Simulation summary

compound & symmetry & system & functional & result & expt. \\
\hline
B2 TiRu & - & - & PBEsol & unit cell dimension a 3.046 angstrom; density 8.751 g/cm3; average nearest-neighbor distance ⟨d$_{NN}$⟩ 2.638 angstrom; shortest Ti–neighbor distance in the first coordination shell 2.638 angstrom; distance from titanium to the furthest atom in its first coordination sphere 2.638 angstrom & a = 3.06 Å \\
NbMo$_3$N$_4$ & P$\bar{6}$m2, hexagonal & under biaxial strain of +1% in the (0001) plane & PBE & unit cell dimension a 2.908 angstrom; c 22.78 angstrom; density 8.695 g/cm3; average nearest-neighbor distance ⟨d$_{NN}$⟩ 2.197 angstrom; shortest Mo–neighbor distance in the first coordination shell 2.190 angstrom; distance from molybdenum to the furthest atom in its first coordination sphere 2.197 angstrom & - \\
SnPtS3Se & - & sheet, +6% uniaxial strain along a shortest lattice vector & PBE & unit cell dimension a 3.905 angstrom; unit cell dimension b 6.291 angstrom; average nearest-neighbor distance ⟨d$_{NN}$⟩ 2.464 angstrom; distance between the outermost atomic planes 2.738 angstrom; shortest Se–neighbor distance in the first coordination shell 2.545 angstrom; distance from selenium to the furthest atom in its first coordination sphere 2.703 angstrom & - \\
Co$_2$NiCu$_2$ & P3m1, trigonal & under uniaxial strain of -0.75% in the [0001] direction & PBEsol & unit cell dimension a 2.477 angstrom; c 20.14 angstrom; density 9.422 g/cm3; average nearest-neighbor distance ⟨d$_{NN}$⟩ 2.437 angstrom; shortest Ni–neighbor distance in the first coordination shell 2.408 angstrom; distance from nickel to the furthest atom in its first coordination sphere 2.477 angstrom & - \\
LiZnMnF$_6$ & P321, trigonal & - & PBE+U & unit cell dimension a 8.818 angstrom; c 4.647 angstrom & - \\
bismuth ruthenate pyrochlore & - & - & r2SCAN & unit cell dimension a 10.29 angstrom; density 8.914 g/cm3; average nearest-neighbor distance ⟨d$_{NN}$⟩ 2.056 angstrom & a = 10.29 Å (pyrochlore, powder, Bi- and O-deficient, refined occupancies Bi 0.934, O2 0.87, XRD Rietveld refinement) \\
ordered W$_{0.5}$Mo$_{0.5}$PCl & P-6m2 & - & rVV10 & unit cell dimension a 3.105 angstrom; c 13.29 angstrom; density 6.173 g/cm3; average nearest-neighbor distance ⟨d$_{NN}$⟩ 2.534 angstrom & - \\
Fe3Co2Ni & Cmmm & - & PBEsol & unit cell dimension a 3.796 angstrom; unit cell dimension b 11.40 angstrom; c 3.035 angstrom; density 8.698 g/cm3; average nearest-neighbor distance ⟨d$_{NN}$⟩ 2.420 angstrom & - \\